Computed values

1. barium copper oxide Ba2CuO3 (Immm): r2SCAN+U E_form -2.25 eV/atom
2. LiBC4N4 (P-43m): DFT-PBEsol mean atomic volume 16.6 A^3/atom
3. SiB3 (Imma), F interstitial defect: r2SCAN, against HSE06's band edges donor level below the CBM 0.82 eV, EA − EV 1.36 eV, depth of the defect's deepest level from the nearer band edge 0.82 eV
4. HgCd5O6 (C2/m), (11-1) surface: DFT-r2SCAN specific surface energy 0.85 J/m²
5. Sr-Pt-Zn compound SrPt2Zn4 (P4_2/mnm): DFT-r2SCAN modulus of rigidity 29 GPa, elastic modulus 79 GPa
6. Ba-Pd compound Ba5Pd6 (Cmmm): DFT-r2SCAN modulus of rigidity 15 GPa, elastic modulus 41 GPa
7. Fe-Al compound Fe7Al3 (R-3m): DFT-r2SCAN mean atomic volume 12.2 A^3/atom
8. scandium zirconium carbide Sc5ZrC4 (C2/m): DFT-r2SCAN highest magnetic moment on any atom 0.09 μ_B, magnetization 0.08 T, abs(P(EF)) 33 %
9. CdIn4As4Se (R3m): derived from HSE06, and from the study of doping limits (r2SCAN+rVV10, against HSE06's band edges) doping-limit window width 0.88 eV
10. barium cadmium telluride Ba2CdTe3 (Pnma): r2SCAN+rVV10 mean atomic volume 37.4 A^3/atom [measured: volume = 37.20 Å³/atom (293 K, diffraction)]
11. ScNiIn (Pmma): DFT-r2SCAN mean atomic volume 17.8 A^3/atom
12. copper cadmium oxide Cu3Cd2O5 (Cmmm), (001) surface: DFT-r2SCAN specific surface energy 0.70 J/m²
13. potassium yttrium mercury selenide KYHgSe3 (Cmcm): r2SCAN+rVV10 mean atomic volume 28.0 A^3/atom
14. Mg-Ni-Rh compound Mg4NiRh (P6_222), (10-11) surface, non-spin-polarized: r2SCAN+rVV10 specific surface energy 1.34 J/m²
15. Li-Ga compound Li2Ga7 (Cm): DFT-r2SCAN total magnetic moment per atom 0.00 μ_B/atom
16. ZnAlPSe (R3m): DFT-r2SCAN ρ 3.91 g/cm³, E_hull (compound itself excluded from the hull) 9 meV per atom, atomisation energy per atom 3.53 eV/atom
17. MgZr2N (R-3m): the RPA on the rivals' mixture (on r2SCAN's orbitals) energy above the mixture of competing phases (RPA) 66 meV per atom
18. scandium oxide Sc6O (P-31m): DFT-PBEsol mean atomic volume 20.1 A^3/atom
19. Tb2Ti2O7 (Fd-3m): r2SCAN+rVV10 E_form -3.73 eV/atom
20. Sr3Si2O7 (I4/mmm), (001) surface: DFT-r2SCAN ionization energy 3.05 eV
21. Ag2SiSe2S (Cmc2_1): HSE06+D3 mean atomic volume 22.3 A^3/atom
22. Pd7TlGe2 (C2/m): DFT-r2SCAN B0 143 GPa
23. Er-Tl compound ErTl7 (P4/mmm): r2SCAN+rVV10 E_form -0.09 eV/atom
24. lanthanum aluminum oxide La3AlO6 (Cmc2_1), (110) surface: DFT-r2SCAN molecular adsorption energy of H2O with the functional used -1.19 eV
25. NiAs-type MgTe (P63/mmc), (10-12) surface: r2SCAN+rVV10 specific surface energy 0.55 J/m²
26. scandium titanium nitride ScTiN2 (R-3m): DFT-r2SCAN E_form -2.06 eV/atom
27. zirconium molybdenum oxide ZrMo2O8 (P2_13): DFT-r2SCAN modulus of rigidity 30 GPa, elastic modulus 82 GPa
28. CePd2Sn3 (Pbcm), (110) surface: DFT-r2SCAN specific surface energy 0.86 J/m²
29. scandium iridium oxide ScIrO4 (P2_1/c), He interstitial defect: DFT-r2SCAN binding energy of an extra helium atom to the host lattice -1.26 eV, volume change on inserting one He atom 2.6 Å3, Δμ_tot of the cell upon incorporation of a single He atom 0.00 μ_B
30. URu2Zn (P4/mmm): DFT-PBEsol E_form -0.31 eV/atom
31. Cs4IrO4 (C2/m): r2SCAN+rVV10 mean atomic volume 23.9 A^3/atom
32. lanthanum titanium oxide La4Ti3O12 (R-3): r2SCAN0 E_form -3.73 eV/atom